CaPd5 (P6/mmm) was studied in DFT (PBEsol), where its unit-cell edge length a equals 5.252 angstrom and its lattice parameter c equals 4.393 angstrom. Experimentally, it has a = 5.147, c = 4.224 Å (diffraction).
TiGe3Si2N8 (Pm) was studied in DFT (PBEsol), where its unit-cell edge length a equals 7.912 angstrom, its lattice parameter b equals 3.038 angstrom and its lattice parameter c equals 7.924 angstrom.
Within DFT (PBE), antiperovskite Sc3InC is found to have a unit-cell edge length a of 4.557 angstrom, a ρ_calc of 4.593 g/cm^3, an average distance from each atom to its closest neighbor of 2.467 angstrom and an avg. distance from In to its 12 NNs of 3.222 angstrom. In experiments on it, a = 4.54 Å (powder).
Within DFT (PBE), a (110) film of Co (cobalt) (thickness ≈ 8 Å) is found to have a unit-cell edge length a of 2.485 angstrom, a lattice parameter b of 3.514 angstrom, an average distance from each atom to its closest neighbor of 2.379 angstrom and an out-of-plane distance between the outermost atoms of 5.968 angstrom.
CdO (Fm-3m) was studied in DFT (PBEsol), where its unit-cell edge length a equals 4.703 angstrom, its ρ_calc equals 8.200 g/cm^3, its average distance from each atom to its closest neighbor equals 2.351 angstrom and its minimum distance between any two atoms equals 2.351 angstrom. When it is measured, a = 4.695 Å (298 K) and the density is 8150 kg/m³ (cubic, 298 K).
Au substituting for Pb in PbSeO3 (P21/m) (1 in 6) was studied in rVV10, where its unit-cell edge length a equals 4.411 angstrom, its lattice parameter b equals 5.565 angstrom, its lattice parameter c equals 6.914 angstrom, its average bond length at the dopant site (9 nearest neighbors) equals 2.832 angstrom and its volumetric strain based on volume per atom equals 0.305 %.
Zr_Hf in Hf3InN4 (Pm-3m) (1-in-24 replacement) was studied in DFT (PBEsol), where its unit-cell edge length a equals 4.561 angstrom, its average bond length at the dopant site (6 nearest neighbors) equals 2.313 angstrom and its volumetric strain based on volume per atom equals 0.114 %.
Within DFT (PBEsol), a sheet of WTiTe2Se2 (remark: doubtful) is found to have a unit-cell edge length a of 3.348 angstrom.
Within DFT (PBEsol), In_Ta (site 1 of 4) in TaSiC2 (P3m1) (1-in-12 replacement) is found to have a unit-cell edge length a of 3.205 angstrom, a lattice parameter c of 21.94 angstrom, an average bond length at the dopant site (4 nearest neighbors) of 2.213 angstrom and a volumetric strain based on volume per atom of 0.536 %.
Within DFT (PBEsol), SrPt5 (P6/mmm) is found to have a unit-cell edge length a of 5.407 angstrom, a lattice parameter c of 4.348 angstrom, a ρ_calc of 16.04 g/cm^3, an average distance from each atom to its closest neighbor of 2.750 angstrom and an avg. distance from Pt to its 6 NNs of 2.682 angstrom. Experimentally, SrPt5 (P6/mmm) has a = 5.39, c = 4.37 Å (quoted from Pearson's handbooks) and a density of 16.14 g/cm³ (Cu5Ca type).
C_N (site 2 of 4) in Si2GeN4 (P2_1/m) (1-in-16 replacement) was studied in DFT (PBEsol), where its unit-cell edge length a equals 7.787 angstrom, its lattice parameter b equals 2.984 angstrom, its lattice parameter c equals 7.806 angstrom, its average bond length at the dopant site (3 nearest neighbors) equals 1.815 angstrom and its volumetric strain based on volume per atom equals 1.327 %.
CoGa3 (P4_2/mnm) was studied in DFT (PBE), where its unit-cell edge length a equals 6.274 angstrom, its lattice parameter c equals 6.486 angstrom, its ρ_calc equals 6.975 g/cm^3, its average distance from each atom to its closest neighbor equals 2.379 angstrom and its minimum distance between any two atoms equals 2.373 angstrom. Experimentally, CoGa3 (P42/mnm) has a = 6.26, c = 6.48 Å (CoGa3 type, tP16).
Within r2SCAN+D3(BJ), Hf3S5Se (P3m1) is found to have a unit-cell edge length a of 3.641 angstrom and a lattice parameter c of 17.77 angstrom.
BAlPSb (Pmm2) was studied in DFT (PBE), where its unit-cell edge length a equals 3.543 angstrom, its lattice parameter b equals 3.851 angstrom and its lattice parameter c equals 5.690 angstrom.
Within DFT (PBE), Pb substituting for In (3-fold site) in In3Na5O4 (Pmm2) (16.7% Pb) is found to have a unit-cell edge length a of 3.726 angstrom, a lattice parameter b of 7.237 angstrom, a lattice parameter c of 8.586 angstrom, an average bond length at the dopant site (2 nearest neighbors) of 2.457 angstrom and a volumetric strain based on volume per atom of 2.919 %.
Within DFT (PBEsol), a sheet of Ga2SeS is found to have a unit-cell edge length a of 3.669 angstrom and an out-of-plane distance between the outermost atoms of 4.728 angstrom.
Within DFT (PBEsol), Hf5ZrC6 (C2/m) is found to have a unit-cell edge length a of 16.96 angstrom, a lattice parameter b of 3.265 angstrom and a lattice parameter c of 5.652 angstrom.
Sn2GeSTe2 (P3m1) was studied in DFT (PBE), where its unit-cell edge length a equals 4.288 angstrom and its lattice parameter c equals 10.91 angstrom.
galena (lead sulfide) (Fm-3m) was studied in DFT (PBEsol), where its unit-cell edge length a equals 5.894 angstrom, its ρ_calc equals 7.763 g/cm^3, its average distance from each atom to its closest neighbor equals 2.947 angstrom and its minimum distance between any two atoms equals 2.947 angstrom. Experimentally, it has a = 5.918 Å (150 K, diffraction) and a density of 7.58 g/cm³ (galena, 298 K, approximate).
Within DFT (PBEsol), In4AlP3Sb2 (R3m) is found to have a unit-cell edge length a of 4.284 angstrom, a lattice parameter c of 52.52 angstrom, a ρ_calc of 4.910 g/cm^3, an average distance from each atom to its closest neighbor of 2.546 angstrom and a minimum distance between any two atoms of 2.364 angstrom.
Within DFT (PBE), zinc metasilicate ilmenite is found to have a unit-cell edge length a of 4.808 angstrom, a lattice parameter c of 14.01 angstrom, a ρ_calc of 5.026 g/cm^3, an average distance from each atom to its closest neighbor of 1.834 angstrom and an avg. distance from Zn to its 3 NNs of 1.998 angstrom. In the lab, it shows a = 4.746, c = 13.757 Å (ilmenite) and a density of 5.253 g/cm³ (ilmenite, X-ray density, powder X-ray diffraction).
Ga4P2AsSb (R3m) was studied in DFT (PBE), where its unit-cell edge length a equals 4.061 angstrom and its lattice parameter c equals 39.89 angstrom.
Nb_Fe in bcc iron (Im-3m) (1-in-32 replacement) was studied in DFT (PBEsol), where its unit-cell edge length a equals 2.806 angstrom, its average bond length at the dopant site (8 nearest neighbors) equals 2.484 angstrom and its volumetric strain based on volume per atom equals 2.069 %.
HgMgSeTe (R3m) was studied in DFT (PBEsol), where its unit-cell edge length a equals 4.437 angstrom and its lattice parameter c equals 21.45 angstrom.
clinopyroxene NaTiSi2O6 was studied in DFT (PBE), where its unit-cell edge length a equals 9.932 angstrom, its lattice parameter b equals 8.833 angstrom and its lattice parameter c equals 5.311 angstrom. Experimentally, it has a = 9.692, b = 8.874, c = 5.301 Å (single crystal, single-crystal X-ray diffraction, on the paper's own axes).
Zr2N (P42/mnm) was studied in r2SCAN meta-GGA, where its unit-cell edge length a equals 5.415 angstrom, its lattice parameter c equals 3.305 angstrom, its ρ_calc equals 6.732 g/cm^3, its average distance from each atom to its closest neighbor equals 2.271 angstrom and its minimum distance between any two atoms equals 2.271 angstrom.
Y2ScAlN4 (R3m) was studied in DFT (PBE), where its unit-cell edge length a equals 3.279 angstrom and its lattice parameter c equals 63.70 angstrom.
Within DFT (PBEsol), O_H (site 3 of 3) in Li2BaSrH6 (P4/mmm) (16.7% O doping) is found to have a unit-cell edge length a of 3.692 angstrom, a lattice parameter c of 8.541 angstrom, an average bond length at the dopant site (2 nearest neighbors) of 1.861 angstrom and a volumetric strain based on volume per atom of 1.262 %.
C substituting for N (site 1 of 3) in YAl4N5 (R-3m) (5% C) was studied in DFT (PBEsol), where its unit-cell edge length a equals 2.993 angstrom, its lattice parameter c equals 36.79 angstrom, its average bond length at the dopant site (6 nearest neighbors) equals 2.199 angstrom and its volumetric strain based on volume per atom equals 0.613 %.
chalcopyrite cadmium germanium phosphide was studied in r2SCAN meta-GGA, where its unit-cell edge length a equals 5.761 angstrom, its lattice parameter c equals 10.83 angstrom, its ρ_calc equals 4.564 g/cm^3, its average distance from each atom to its closest neighbor equals 2.393 angstrom and its minimum distance between any two atoms equals 2.336 angstrom. Experimentally, it has a = 5.741, c = 10.775 Å and a density of 4.48 g/cm³ (chalcopyrite).
In2Ga5P5As2 (Cm) was studied in DFT (PBE), where its unit-cell edge length a equals 6.984 angstrom, its lattice parameter b equals 4.032 angstrom and its lattice parameter c equals 23.22 angstrom.
Within DFT (PBEsol), ZrO2 (zirconia) (Pca2_1) is found to have a unit-cell edge length a of 5.256 angstrom, a lattice parameter b of 5.050 angstrom and a lattice parameter c of 5.070 angstrom. When it is measured, a = 5.26, b = 5.068, c = 5.077 Å (diffraction, on the paper's own axes).